defect chalcopyrite CdAl2S4 (I-4), In substituting for Cd, 1 in 5 / DFT (PBE) / calculated largest spacing between adjacent energy levels near the Fermi level 2.193 eV / calculated energy gap between occupied and unoccupied states 0.000 eV; vs measured: CdAl2S4 (I-4): optical gap = 3.94 eV (assuming a direct transition, at 85 K, from optical transmittance and reflectance, on a single crystal)
silica (SiO2) (P1), neutral O vacancy defect (Vac_O) (site 6 of 8), supercell size: 24 atoms / DFT (PBEsol) / calculated largest spacing between adjacent energy levels near the Fermi level 5.227 eV / calculated energy gap between occupied and unoccupied states 5.227 eV; vs measured: undoped SiO2 (phase not stated): band gap = 9.0 eV (300 K)